Calculated properties

GaB4As3P2 (space group R3m)
functional: GFN1-xTB (tight binding)
volume per atom: 14 A^3/atom

tetragonal copper nitroprusside (FeCuC5N6O), biaxially strained by +0.8% in the (110) plane
functional: PBEsol
volume per atom: 19 A^3/atom

Cd5MgSe4Te2 (space group P3m1)
functional: SOGGA
volume per atom: 30 A^3/atom

Ba2SnTe5 (space group Cm)
functional: r2SCAN
volume per atom: 39 A^3/atom
experiment: Ba2SnTe5 (P21/c): volume 36.63 Å³/atom (293 K, diffraction)